crystal; space group; method; remark; result; observed
copper platinum fluoride CuPtF6; Cc; r²SCAN; -; volume 11.9 Å³/atom; CuPtF6 (P-1): volume 12.28 Å³/atom (diffraction)
Ti3PdZn2; Pmmm; r²SCAN; metallic, and in good metals electrons carry most of the heat; "bulk over shear modulus 2.27; longitudinal sound speed 5.46 km/s; transverse sound speed 2.88 km/s; mean sound speed 3.22 km/s; Debye temperature 385 K; minimum lattice thermal conductivity 1.0 W/(m K)"; -
intermetallic V3Mn4Ga; Pmmm; r²SCAN; -; site moments (Ga) -0.10 μB; -
sodium barium plutonium chloride Na2BaPuCl8; P2/m; r2SCAN+rVV10 shifted to the HSE06 gap; -; "calculated onset above band gap 0.58 eV; onset of direct absorption at 10 per μm 2.68 eV; direct absorption at 589 nm 1.0 per μm; efficiency of an ideal solar cell 0.5 μm thick by direct absorption 16.5 %"; -
Bi2O6C4; C2/m; r2SCAN+rVV10; -; "hole density of states mass 1.6 m_e; effective density of valence states at 300 K 5e+19 per cm³; distance to the next valence band 0.65 eV"; -
intermetallic HfTaMnFe; P4mm; r²SCAN; -; "states at the Fermi level per eV per atom of its element (Hf 5d) 0.16; states at the Fermi level per eV per atom of its element (Ta 5d) 0.14; states at the Fermi level per eV per atom of its element (Mn 3d) 0.18; states at the Fermi level per eV per atom of its element (Fe 3d) 0.28"; -
Ca2RhZn6; P-3m1; r²SCAN; -; "permittivity at 633 nm (ε1) -13; permittivity at 633 nm (ε2) 18"; -
Gd3Pd7P4; C2/m; r²SCAN; -; "nearest neighbours (Pd–P) 2.44 Å; nearest neighbours (Gd–P) 2.94 Å"; -